DFT results

PBEsol gives ordered In0.5Ga0.5S (space group I4/mcm, tetragonal) (remark: without LO-TO splitting) a highest zone-center phonon frequency of 386 cm⁻¹. MACE-MPA-0 (machine-learned potential) gives GaIn3P2Sb2 (space group C2, monoclinic) (+2% (100) biaxial strain) a lowest optical phonon at the zone centre (negative if imaginary) of 54.31 cm⁻¹. r²SCAN gives HfCoNiSi2 (space group I-4m2) a volume of 13 Å³ per atom. MS-B86bl gives Au6CdAg (space group Cmmm) a density of states within about 0.2 eV of the Fermi level of 0.280 states/eV per atom. PBEsol predicts that 2H-SiC (space group P63mc, hexagonal) (wurtzite-type initial configuration) has a shear modulus (Hill average) of 184.7 GPa, a Young's modulus (Hill average) of 433.7 GPa, an elastic constant C11 of 503.5 GPa, an elastic constant C12 of 110.3 GPa and an elastic constant C13 of 56.34 GPa. Experimentally, SiC (phase not stated) has a shear modulus of 165 GPa. Experimentally, SiC (α, P63mc) has a Young's modulus of 480 GPa (ceramic, hot-pressed). SG4 gives Sn3Si5Ge8 (space group R3m) a density of states within about 0.4 eV of the Fermi level of 0.098 states/eV per atom. r²SCAN gives GeCu2O4 (space group Fddd, orthorhombic) (+1% (110) biaxial strain) a largest spin moment on one atom of 0.685 μB, an energy relative to the unstrained cell of 1.112 meV/atom and a mean in-plane stress, positive in tension of 1.633 GPa. Experiment gives GeCu2O4 (I41/amd) an ordered moment of 0.89 μB (for Cu, roughly, at 2 K, by neutron diffraction, on a powder). HISS predicts that BiCuLa2S5 (space group Ima2, orthorhombic) (remark: doubtful) has a mean electron effective mass of 0.60 electron masses. PBEsol gives AlCu2Ir (space group F-43m, cubic) a formation energy of -0.3 eV per atom. PBEsol predicts that Mg2BaSb2O8 (space group R-3, rhombohedral) has an elastic constant C13 of 29.42 GPa, an elastic constant C33 of 36.63 GPa, an elastic constant C44 of 34.67 GPa, a Poisson's ratio (Hill average) of 0.235, a longitudinal speed of sound in a polycrystal of 4.269 km/s and a transverse speed of sound in a polycrystal of 2.514 km/s. r²SCAN0 gives AuRb4Cl3 (space group Cmmm, orthorhombic) (in the Rb4AuBr3 lattice) a calculated smallest direct gap of 4.891 eV. PET-OMAD-S (machine-learned potential) gives ordered Mg0.5Zn0.5O (space group Cmmm, orthorhombic) (+1.5% (001) biaxial strain) a volume of 13 Å³ per atom. vdW-DF-C09 gives InGa2AsSb2 (space group Imm2, orthorhombic) a volume of 29 Å³ per atom. r²SCAN+rVV10 gives Ag3Na3Sb2 (space group R-3m, rhombohedral) (remark: doubtful: it includes the strain energy of another functional's geometry) a formation energy of -0.3 eV per atom. PBEsol predicts that ordered Cd0.2Zn0.8O (space group R3m, rhombohedral) has a lowest optical phonon at the zone centre (negative if imaginary) of 36.98 cm⁻¹, a mean lattice thermal conductivity at 300 K of 11.88 W/(m K), a lattice thermal conductivity across the c axis at 300 K of 14.96 W/(m K) and a mean lattice thermal conductivity at 300 K with a single isotope of each element of 12.64 W/(m K). HSEsol predicts that ordered Mo0.25W0.75 (space group Immm, orthorhombic) has a calculated band gap of 0.0 eV. HSE06 predicts that B20 PtAl (space group P213) has a calculated band gap of 0.0 eV. Measurements on it find a band gap of 0 eV (a metal, no gap). TM predicts that In3Rh2Zr3 (space group P-62m, hexagonal) has a volume of 20 Å³ per atom. HSE06 predicts that inverse Heusler CoTi2Si (remark: doubtful) has a net magnetic moment of 0.8 μB per atom. r²SCAN+D3(BJ) predicts that MgGeP2O8 (space group C2/m, monoclinic) has a static dielectric constant of 8. r²SCAN+rVV10 predicts that Si2Se3 (space group R-3m) has a density of 4.711 g/cm³, a mean distance to the nearest neighbour of 2.511 Å, a lattice constant a of 3.607 Å, a lattice constant c of 27.50 Å and a mean distance from the Si site to its 6 nearest neighbours of 2.559 Å. r²SCAN predicts that Ga4BAs3Sb2 (space group R3m, rhombohedral) has a density of 5.391 g/cm³, a mean distance to the nearest neighbour of 2.399 Å, a lattice constant a of 4.038 Å, a lattice constant c of 49.61 Å and a mean distance from the Ga site to its 4 nearest neighbours of 2.518 Å. DD-r²SCANH gives Au2RbCsO4 (space group Amm2, orthorhombic) (pressure: 1 GPa) a calculated band gap of 4.8 eV. PBEsol predicts that AuNaF2 (space group P63/mmc, hexagonal) (in the NaAgF2 lattice) has a calculated band gap of 0.0 eV.